[MACE-MPA-0 (machine-learned potential)] orthorhombic MgZnO2 in Pmmn: volume = 10 Å³/atom
[AM05] cubic RuGe in Pm-3m: volume = 13 Å³/atom
[PET-OMat-S (machine-learned potential)] Ge3Sn in P3m1: volume = 27 Å³/atom
[MACE-MPA-0 (machine-learned potential)] rhombohedral Sc2InAlO6 in R3: volume = 11 Å³/atom
[DFT (PBEsol)] Heusler MnNi2Sb in Fm-3m: volume = 13 Å³/atom [lab value: volume = 13.50 Å³/atom (diffraction)]
[DFT (PBEsol)] monoclinic AlGaN2 in Cm: volume = 11 Å³/atom
[MACE-MPA-0 (machine-learned potential)] orthorhombic AuCuSn8 in C222: volume = 25 Å³/atom
[r2SCAN meta-GGA] zinc-blende AlP in F-43m: volume = 20 Å³/atom
[DFT (PBEsol)] orthorhombic Mg3PAs in Pmm2: volume = 23 Å³/atom
[r2SCAN meta-GGA] cubic K4I3Cl in Im-3m: volume = 37 Å³/atom
[r2SCAN meta-GGA] hexagonal Na3Bi in P63/mmc: volume = 29 Å³/atom
[PET-OMat-S (machine-learned potential)] pyrite FeS2: volume = 13 Å³/atom [lab value: volume = 13.25 Å³/atom (diffraction)]
[MACE-MPA-0 (machine-learned potential)] tetragonal AlNi in P4/mmm: volume = 12 Å³/atom [lab value: AlNi (Pm-3m): volume = 11.96 Å³/atom (diffraction)]
[PET-OMAD-S+D3(BJ) (machine-learned potential)] Bi2Sb2S3Te3 in Cm: volume = 27 Å³/atom
[SevenNet-0 (machine-learned potential)] tetragonal Sr6SnGeO2 in P4/mmm: volume = 27 Å³/atom
[PET-OMAD-S (machine-learned potential)] tetragonal Si2GeC in P-4m2: volume = 15 Å³/atom
[PET-OMat-S (machine-learned potential)] BeGeAs2 in I-42d: volume = 20 Å³/atom
[MACE-MPA-0 (machine-learned potential)] PtPdGeSi in Pmn21: volume = 16 Å³/atom
[DFT (PBE)] trigonal Cd6Te5Se in P31m: volume = 35 Å³/atom
[DFT (PBEsol)] rhombohedral PbSn in R-3m: volume = 28 Å³/atom
[DFT (PBE)] orthorhombic In4AlP5 in Imm2: volume = 25 Å³/atom
[r²SCAN+rVV10] rhombohedral BiSbSTe2 in R3m: volume = 31 Å³/atom
[DFT (PBEsol)] monoclinic LaYTaNbO8 in P2: volume = 13 Å³/atom
[DFT (PBE)] tetragonal MgTiCu2 in P4/mmm: volume = 15 Å³/atom